HSE06 gives tetragonal In4GeSb2Te (I-42m, tetragonal) a calculated lowest direct bandgap of 0.292 eV.
r2SCAN predicts that tetragonal barium metaantimonate (P4/mmm, tetragonal) has a volume per atom of 14.0 Å3/atom. In experiments on BaSb2O6 (P-31m), the volume is 15.59 Å³/atom (294 K, diffraction).
HSEsol predicts that cubic GaFe3N (Pm-3m, cubic) (remark: doubtful) has a calculated energy band gap of 0.24 eV.
r2SCAN gives trigonal ZrTi2Sr3O9 (P-3m1, trigonal) a CBM effective mass of 0.64 mₑ.
r2SCAN predicts that monoclinic CdPbMgO2ICl (Cm, monoclinic) has a lowest optical phonon frequency at Γ (imaginary shown as negative) of 42.74 1/cm, a relative permittivity ε_r (electronic contribution, averaged over directions) of 4.521 and a n_∞ (orientational average) of 2.126.
PET-OMat-S (machine-learned potential) predicts that tetragonal Ga2ZnMgSr (I-4m2, tetragonal) has a formation energy per atom of -0.34 eV per atom.
r2SCAN predicts that AgCa2Br5 (C2/c) has a volume per atom of 27.9 Å3/atom.
HSE06 gives MgZn3S2Te2 (R3m) a calculated lowest direct bandgap of 1.459 eV and a hole conductivity effective mass (directional harmonic mean) of 0.315 mₑ.
WC predicts that orthorhombic ordered PbSe0.75Te0.25 (Cmmm, orthorhombic) has a calculated energy band gap of 0.17 eV.
HSE06 predicts that La2CuAgPt4Zn4 (P2/m) has a density of states within about 0.4 eV of the Fermi energy of 0.361 states/eV per atom, an ω_max(Γ) of the simulation cell of 256.4 1/cm and a formation energy referenced to the Cccm phases of LaAgPt2Zn2 and LaCuPt2Zn2 of 0.805 meV atom⁻¹.
r2SCAN+D3(BJ) gives Y2AsPSe8 (C2) a lowest optical phonon frequency at Γ (imaginary shown as negative) of 50.43 1/cm.
MACE-MPA-0 (machine-learned potential) predicts that monoclinic Y4Te3Se4 (C2/m, monoclinic) has a polycrystalline shear modulus in the Voigt-Reuss-Hill approximation of 20.01 GPa, a Hill Young's modulus E_H of 51.87 GPa, an ω_max(Γ) of the simulation cell of 190.0 1/cm, a Poisson's ratio (Voigt–Reuss–Hill average) of 0.296, a polycrystalline longitudinal sound velocity of 3.632 km/s and a S-wave velocity of the polycrystalline material of 1.954 km/s.
PBEsol gives tetragonal In2CuSnAu2 (P-4m2, tetragonal) a lowest optical phonon frequency at Γ (imaginary shown as negative) of 34.37 1/cm.
r2SCAN+D3(BJ) predicts that CdI2-type silicon(IV) sulfide (+0.75% uniaxial strain along [11-20]) has a mean lateral strain ε_lat of -0.114 %.
PBEsol predicts that Ta2TiW5 (Pmm2) has an electron-phonon resistivity at 300 K of 61.3 μΩ cm.
MACE-MPA-0 (machine-learned potential) predicts that rhombohedral Pb3Mg2S5 (R-3m, rhombohedral) (+2% uniaxial strain along [1-100], other dimensions held) (remark: without LO-TO splitting) has a highest phonon wavenumber at q = 0 (without LO–TO splitting) of 322 1/cm.
vdW-DF-cx predicts that tetragonal ordered Hg0.8Cd0.2S0.6Se0.4 (I4mm, tetragonal) has a density of states within about 0.2 eV of the Fermi energy of 0.381 states/eV per atom.
HSE06 predicts that tetragonal GaAg2BO4 (I-4, tetragonal) (+0.75% biaxial strain in the (001) plane) has a calculated lowest direct bandgap of 2.438 eV, a strain energy per atom of 0.491 meV atom⁻¹ and an average in-plane stress (tensile positive) of 0.916 GPa.
PBEsol gives orthorhombic divanadium pentoxide (Fdd2, orthorhombic) (remark: without LO-TO splitting) a highest phonon wavenumber at q = 0 (without LO–TO splitting) of 1062 1/cm. Measurements on V2O5 (Pmmn) find a highest zone-centre phonon of 992 cm⁻¹ (Raman spectroscopy).
PBEsol predicts that tetragonal CuPt2NiCo2 (I4/mmm, tetragonal) has a density of states within about 0.4 eV of the Fermi energy of 0.980 states/eV per atom, a spin polarisation of the electronic states near the Fermi level of -50.81 %, a polycrystalline shear modulus in the Voigt-Reuss-Hill approximation of 105.0 GPa, a Hill Young's modulus E_H of 274.0 GPa, an ω_max(Γ) of the simulation cell of 271.3 1/cm and a maximum local spin moment of 1.843 μB.
r2SCAN+D3(BJ)-ATM gives monoclinic ZnMgCdS3 (Cc, monoclinic) a hole conductivity effective mass (directional harmonic mean) of 0.496 mₑ.
MS0 predicts that orthorhombic NbWCSi (Pmm2, orthorhombic) has a volume per atom of 13.5 Å3/atom.
GFN1-xTB (tight binding) gives hexagonal gallium monophosphide (P-6m2, hexagonal) a volume per atom of 19.5 Å3/atom. When GaP (F-43m) is measured, the volume is 20.24 Å³/atom (diffraction).
optPBE-vdW gives monoclinic CoBa3O6 (C2/m, monoclinic) a formation energy per atom of -2.10 eV per atom.